DFT results

Compound & Space group & Case & Functional & Remark & Result & experimental value \\
\hline
marshite (CuI) & - & - & PBE+D3 & - & lattice constant a 5.971 Å & a = 6.05 Å \\
rock-salt RbBr & - & - & DFT (PBE) & - & lattice constant a 7.018 Å & a = 6.85 Å \\
Bi4GeTe7 & No. 164 & - & r2SCAN+D3 & - & volume 33.5 Å³ per atom & - \\
Fe2SiO4 olivine & - & - & revPBE+D3 & D3 may have made this false; in its own antiferromagnetic order & magnetic moment 0.00 μB per atom & - \\
eitelite Na2MgC2O6 & - & - & vdW-DF2 & - & elastic constant C33 101 GPa; elastic constant C44 21.7 GPa; elastic constant C66 62.9 GPa & - \\
Mg3SrSiN4 & No. 88 & r2SCAN-optimized structure & G0W0@PBE & - & calculated band gap 4.02 eV & band gap 3.9 eV \\
α-KHF2 & No. 140 & - & PBE+D3 & - & volume 13.7 Å³ per atom & volume 13.68 Å³/atom (diffraction) \\
skutterudite Ru4CeP12 & - & - & r2SCAN-L & - & calculated band gap 0.25 eV & band gap 0.08 eV (filled skutterudite, NMR) \\
TiBe12 & I4/mmm & on the r2SCAN structure & RPA & - & bulk modulus 127 GPa & bulk modulus 134 GPa (298 K, adiabatic) \\
K3Ta2AsSe11 & Cc & - & DFT (PBE) & - & formation energy -0.73 eV per atom & - \\
pyrite-type NiSe2 & Pa-3 & - & revPBE & - & magnetic moment 0.00 μB per atom & - \\
Ga5Dy3O12 garnet & - & - & PBE+D3 & 4f levels left out & calculated band gap 3.43 eV & - \\
NiPS3 & No. 12 & - & r2SCANh & in its own antiferromagnetic order & magnetic moment 0.00 μB per atom & - \\
LaFe4Sb12 & Im-3 & - & LAK & - & formation energy 0.04 eV per atom & - \\
c-BAs & - & - & BEEF-vdW & - & elastic constant C33 264 GPa; elastic constant C44 143 GPa; elastic constant C66 143 GPa & C44 173 GPa (single crystal, 295 K, picosecond interferometry) \\
zinc-blende InP & - & - & LAK & - & volume 26.8 Å³ per atom & volume 25.27 Å³/atom (diffraction) \\
Ta4AlC3 & P63/mmc & - & B3LYP & without LO-TO splitting & highest zone-center phonon 697 cm⁻¹ & highest zone-centre phonon 685 cm⁻¹ (α, highest Raman-active mode, E1g, Raman spectroscopy) \\
euclase (BeAlSiO5H) & - & - & r2SCAN0 & - & static dielectric constant 6.3 & static permittivity 6.64 (a mean over directions, by parallel-plate capacitance, on a single crystal) \\
cubic ZrBaO3 & No. 221 & - & BEEF-vdW, with its ensemble's spread & - & formation energy -3.35 eV per atom & formation enthalpy -1769 kJ/mol, or -3.6669 eV/atom (cubic, 298 K) \\
half-Heusler HfCoSb & F-43m & - & PBE0 & - & elastic constant C33 313 GPa; elastic constant C44 84.7 GPa; elastic constant C66 84.7 GPa & - \\
Bi2Ge3O9 & No. 176 & - & AM05 & - & lattice constant a 7.005 Å; lattice constant c 10.070 Å & a = 7.006, c = 9.786 Å (diffraction) \\
rock-salt TmTe & No. 225 & 4f electrons not frozen in the core & PBEsol+U & - & electronic permittivity 9.40 & electronic permittivity 4.5 \\
C15 ZrV2 & Fd-3m & - & r2SCAN+rVV10 & - & formation energy 0.07 eV per atom & - \\
chalcopyrite AlCuSe2 & - & - & r2SCAN meta-GGA & - & lattice constant c 11.045 Å & a = 5.617, c = 10.92 Å (chalcopyrite, 298 K) \\
cubic CaF2 & - & - & optB88-vdW & - & elastic constant C33 165 GPa; elastic constant C44 32.3 GPa; elastic constant C66 32.3 GPa & C44 33.8 GPa (fluorite, single crystal, 295.5 K, adiabatic), C66 33.8 GPa (fluorite, single crystal) \\
Th3P4-type La3Te4 & - & - & revPBE & - & longitudinal speed of sound 3.36 km/s; transverse speed of sound 1.74 km/s; Debye temperature 180 K & Debye temperature 205 K (calorimetric, low-temperature heat capacity) \\
Ba2B10O17 & No. 2 & - & r2SCAN0 & - & formation energy -2.83 eV per atom & - \\
NdPO4 & P21/c & - & r2SCAN meta-GGA & - & elastic constant C33 202 GPa; elastic constant C44 57.4 GPa; elastic constant C66 54.6 GPa & - \\
Rb2Zn3Se4O12 & No. 14 & - & DFT (PBE) & - & lattice constant a 14.343 Å; lattice constant b 7.353 Å; lattice constant c 15.239 Å; cell angle β 95.19 degrees & - \\
Mg2EuSb2 & No. 164 & - & DFT (PBEsol) & - & spin moment of Eu 6.83 μB & - \\
Tl6SI4 & P4/mnc & - & SCAN & - & formation energy -0.61 eV per atom & formation enthalpy -595.1 kJ/mol, or -0.5607 eV/atom (298 K, EMF) \\
galena (PbS) & No. 225 & - & B3LYP & of the electrons alone, at long wavelengths & refractive index 3.44; birefringence 0.000 & refractive index 4 (at 10600 nm, 298 K) \\